DFT results

GGA-PBEsol run on tetragonal MnHg [No. 123], cell parameters taken from PtMn finished: DOS within ~0.4 eV of EF = 0.768 states/eV per atom, maximum local spin moment = 3.065 μB [expt.: unstrained MnHg (Pm-3m): ordered moment = 3.9 μB (for Mn, neutron diffraction)]
HSE03 run on ordered GeS₀.₅Se₀.₅, two-dimensional structure finished: calculated Eg (direct) = 1.861 eV
r²SCAN run on tetragonal Mn₂Ag₂O₃ [No. 96] finished: calculated k-mesh bandgap (can be wider than the actual bandgap, values under 0.1 eV given as 0) = 0.46 eV
GGA-PBEsol run on weberite-type TaY₃O₇ [No. 20], [010] axis strained uniaxially by +1% finished: longest Ta–neighbour distance in the first coordination sphere = 2.025 Å, average lateral strain = -0.261 %
revPBE run on hexagonal NbTa₂P₃ [No. 174] finished: heat of formation = -0.40 eV/atom
MEAM (force field) run on Co3Pd [Imm2] finished: GH = 117.0 GPa, Young's modulus E in the Hill approximation = 307.3 GPa, ν_VRH = 0.314, longitudinal sound velocity vl (polycrystalline) = 6.734 km s⁻¹, aggregate shear-wave velocity VS = 3.510 km s⁻¹, θD^el = 505.4 K
r2SCAN+rVV10 run on hexagonal PbScPCl₂ [No. 187] finished: electron effective mass = 1.69 m_e
PBE+D3 run on orthorhombic Al₁₁Cd [No. 38] finished: DOS within ~0.4 eV of EF = 0.383 states/eV per atom
HSE run on tetragonal ordered Ga₀.₂Al₀.₈P [No. 119], -1% (001) biaxial strain finished: calculated VBM–CBM gap = 2.30 eV
GGA-PBE run on GaAl4Sb5 [Cm], -2.4% biaxial strain in the (100) plane finished: electron effective mass = 0.16 m_e
r²SCAN run on lautite (CuAsS) [Pnma], -1% biaxial strain in the (001) plane finished: strain energy = 1.351 meV/atom, half-trace of the in-plane stress tensor (compression negative) = -1.038 GPa
GGA-PBE run on Na2CO3 [C2/m], +1% biaxial strain in the (010) plane finished: volume per atom = 12.2 Å3/atom [expt.: unstrained Na2CO3 (C2/m): volume = 11.52 Å³/atom (diffraction)]
GGA-PBE run on orthorhombic AgNa₄Cl₅ [No. 71], -1.5% strain along [010], no Poisson relaxation finished: calculated VBM–CBM gap = 2.65 eV
GGA-PBE run on orthorhombic GaLiAsCl [No. 24], under 6 GPa pressure finished: volume per atom = 19.9 Å3/atom
GGA-PBEsol run on GaBAsSb [Pmm2] finished: volume per atom = 20.3 Å3/atom
LAK run on trigonal GeBi₂In₂Se₇ [No. 164] finished: calculated Eg (direct) = 0.970 eV
LDA run on monoclinic Ru₃Mo₃P₂ [No. 6] finished: heat of formation = -0.18 eV/atom
HSE run on orthorhombic Ti₂NbZrO₈ [No. 21], +2.4% (010) biaxial strain (remark: doubtful) finished: maximum local spin moment = 0.451 μB
GGA-PBE run on Pb2SSe [Pmm2] finished: theoretical density = 7.566 g/cm3, average nearest-neighbor distance ⟨dNN⟩ = 2.970 Å, lattice parameter along the a axis = 4.317 Å, length of lattice vector b = 6.133 Å, cell parameter along the c axis = 4.355 Å, shortest Pb–X distance (X any atom) = 2.909 Å
GGA-PBEsol run on orthorhombic AlGaNAs [No. 25], [001] axis strained uniaxially by -3% finished: DOS within ~0.2 eV of EF = 0.122 states/eV per atom, strain energy = 2.989 meV/atom, uniaxial normal stress (compression negative) = -2.009 GPa
GGA-PBE run on tetragonal NiPdCoFe₃ [No. 99] finished: lattice parameter along the a axis = 3.001 Å, cell parameter along the c axis = 8.253 Å, theoretical density = 8.746 g/cm3, average nearest-neighbor distance ⟨dNN⟩ = 2.491 Å
HSE06@PBE run on trigonal ordered Mg₀.₅Zn₀.₅O [No. 156], +2% (101̄0) biaxial strain finished: calculated VBM–CBM gap = 3.30 eV [expt.: Mg0.5Zn0.5O (alloy): band gap = 4.5 eV (film)]
GGA-PBE run on tetragonal MnMg₇As₄ [No. 111], cell parameters taken from Li₇MnAs₄ finished: magnetization M = 0.14 μB per atom
AM05 run on LiAg3 [I4/mmm] finished: volume per atom = 16.2 Å3/atom
PET-OMAD-S (machine-learned potential) run on cubic titanium disulphide [No. 227], under 4 GPa pressure finished: wavenumber of the lowest-lying optical phonon at the Brillouin zone centre (negative if imaginary) = 130.9 1/cm
PET-OMat-S (machine-learned potential) run on hexagonal WZr₂C [No. 194] finished: volume per atom = 16.5 Å3/atom
LDA run on GeNb3C3Sn [Pmm2] (remark: doubtful: it includes the strain energy of another functional's geometry) finished: heat of formation = 0.49 eV/atom
r²SCAN run on K2NaScF6 [P4/mmm], P4/mmm order with 67% unlike pairs finished: calculated VBM–CBM gap = 5.60 eV
GGA-PBE run on monoclinic Te₂P₂O₉ [No. 9] (remark: doubtful) finished: electron effective mass = 2.34 m_e
GGA-PBEsol run on C40 vanadium disilicide, +2% (0001) biaxial strain finished: volume per atom = 12.9 Å3/atom [expt.: unstrained VSi2 (P6422): volume = 12.82 Å³/atom (diffraction)]
PET-OMat-S (machine-learned potential) run on Hf2CN [C2/m], R-3m order finished: volume per atom = 12.1 Å3/atom
MS2 run on HfSTe, sheet finished: DOS within ~0.2 eV of EF = 0.186 states/eV per atom